Calculated properties

r2SCAN+D4 gives AlSbBr6 [C2/m, no. 12] a calculated smallest valence-to-conduction band separation at the same k-point of 3.17 eV. r2SCAN+U predicts that Dy2NiO4 [Cmce] (remark: 4f levels left out) has a calculated smallest valence-to-conduction band separation at the same k-point of 3.33 eV. DFT-PBE predicts that AlHfTaO6 [P-31c, no. 163] has a calculated smallest valence-to-conduction band separation at the same k-point of 3.41 eV. DFT (r2SCAN) gives Mg2ScRuO6 [P1] a calculated smallest valence-to-conduction band separation at the same k-point of 1.43 eV. Experiment gives LiGaTe2 (chalcopyrite, I-42d) a band gap of 2.31 eV. hybrid DFT (HSE06) gives LiGaTe2 [P41212] a calculated smallest valence-to-conduction band separation at the same k-point of 2.47 eV. DFT (r2SCAN) gives CuMnO(SO4) [C2/m] a calculated smallest valence-to-conduction band separation at the same k-point of 0.31 eV. hybrid DFT (HSE06) gives BaCaRhH5 [P4/nmm, no. 129] a calculated smallest valence-to-conduction band separation at the same k-point of 0.92 eV. hybrid DFT (HSE06) gives CaB2O4 [C2/c] a calculated smallest valence-to-conduction band separation at the same k-point of 7.43 eV. Measurements on AgAlTe2 (I-42d) find a band gap of 2.3 eV. r2SCAN+rVV10 gives chalcopyrite AgAlTe2 a calculated smallest valence-to-conduction band separation at the same k-point of 1.71 eV. hybrid DFT (HSE06) predicts that NaLiS [P-43m, no. 215] has a calculated smallest valence-to-conduction band separation at the same k-point of 4.20 eV. hybrid DFT (HSE06) gives BaBe2As2 [I4/mcm, no. 140] a calculated smallest valence-to-conduction band separation at the same k-point of 1.79 eV. Experimentally, CdIn2Se4 (P-42m) has a density of 5.54 g/cm³ (direct experimental density, not x-ray). Experimentally, CdIn2Se4 (α, P-42m) has a smallest direct gap of 1.65 eV (thermoreflectance). HSE06+D3 predicts that CdIn2Se4 [I-42m, no. 121] has a calculated smallest valence-to-conduction band separation at the same k-point of 1.79 eV, a crystal density of 5.68 g/cm³ and an energy relative to the most stable decomposition products of -29 meV per atom. DFT (r2SCAN) gives clinohedrite (CaZnSiO4·H2O) a calculated smallest valence-to-conduction band separation at the same k-point of 4.34 eV. hybrid DFT (HSE06) gives Na5TlO3 [P3m1, no. 156] a calculated smallest valence-to-conduction band separation at the same k-point of 2.04 eV, a crystal density of 4.05 g/cm³ and an energy relative to the most stable decomposition products of 66 meV per atom. r2SCANh predicts that Ag2BeS2 [Ibam, no. 72] has a calculated smallest valence-to-conduction band separation at the same k-point of 1.45 eV and a crystal density of 5.53 g/cm³. hybrid DFT (HSE06) gives MgSnSe3 [P42/mnm, no. 136] a calculated smallest valence-to-conduction band separation at the same k-point of 1.99 eV. hybrid DFT (HSE06) predicts that Li3TaS4 [P2/c, no. 13] has a calculated smallest valence-to-conduction band separation at the same k-point of 2.36 eV, a crystal density of 4.03 g/cm³ and an energy relative to the most stable decomposition products of -38 meV per atom. In the lab, ZrNiSn (F-43m) shows a smallest direct gap of 1.0 eV (half-Heusler, single crystal, optical reflectivity with Kramers-Kronig analysis). hybrid DFT (HSE06) gives half-Heusler ZrNiSn a calculated smallest valence-to-conduction band separation at the same k-point of 1.23 eV. hybrid DFT (HSE06) gives double perovskite Cs2AgAsCl6 [Fm-3m] a calculated smallest valence-to-conduction band separation at the same k-point of 3.23 eV. hybrid DFT (HSE06) predicts that Mg3Br4Cl2 [C2/c] has a calculated smallest valence-to-conduction band separation at the same k-point of 5.89 eV. Experimentally, Ag2BaSnS4 (orthorhombic, I222) has a density of 4.99 g/cm³ (single crystal, X-ray density). hybrid DFT (HSE06) gives Ag2BaSnS4 [I-42m, no. 121] a calculated smallest valence-to-conduction band separation at the same k-point of 2.37 eV and a crystal density of 4.91 g/cm³. r2SCANh predicts that CuCd2AlSe4 [I-42m, no. 121] has a calculated smallest valence-to-conduction band separation at the same k-point of 1.65 eV, a crystal density of 5.25 g/cm³ and an energy relative to the most stable decomposition products of 15 meV per atom. hybrid DFT (HSE06) gives SrLaCuCoO5 [Pmm2, no. 25] a calculated smallest valence-to-conduction band separation at the same k-point of 2.61 eV and a crystal density of 6.26 g/cm³. In experiments on BiSCl (SbSI type, Pnma), the band gap is 1.89 eV. hybrid DFT (HSE06) predicts that BiSCl [P63mc] has a calculated smallest valence-to-conduction band separation at the same k-point of 2.38 eV. hybrid DFT (HSE06) gives Cs3Sc2Cl9 [R3m] a calculated smallest valence-to-conduction band separation at the same k-point of 5.30 eV. hybrid DFT (HSE06) gives CsAgO2 [Cmcm, no. 63] a calculated smallest valence-to-conduction band separation at the same k-point of 3.06 eV. hybrid DFT (HSE06) predicts that SrSnN2 [R-3m, no. 166] has a calculated smallest valence-to-conduction band separation at the same k-point of 2.16 eV. DFT (r2SCAN) predicts that Ni3(BO3)2 [Pnnm, no. 58] has a calculated smallest valence-to-conduction band separation at the same k-point of 2.58 eV. As measured, MgTiO3 (R-3) has a band gap of 3.7 eV (geikielite) and a density of 3.91 g/cm³ (hexagonal). hybrid DFT (HSE06) gives geikielite (MgTiO3) [R-3, no. 148] a calculated smallest valence-to-conduction band separation at the same k-point of 5.40 eV, a crystal density of 3.92 g/cm³ and an energy relative to the most stable decomposition products of -9 meV per atom. hybrid DFT (HSE06) predicts that AgVF6 [R-3, no. 148] has a calculated smallest valence-to-conduction band separation at the same k-point of 2.21 eV. hybrid DFT (HSE06) gives RbUO3Cl [P21/m, no. 11] a calculated smallest valence-to-conduction band separation at the same k-point of 3.82 eV. hybrid DFT (HSE06) gives Sb2SiO5 [Cmc21, no. 36] a calculated smallest valence-to-conduction band separation at the same k-point of 4.38 eV.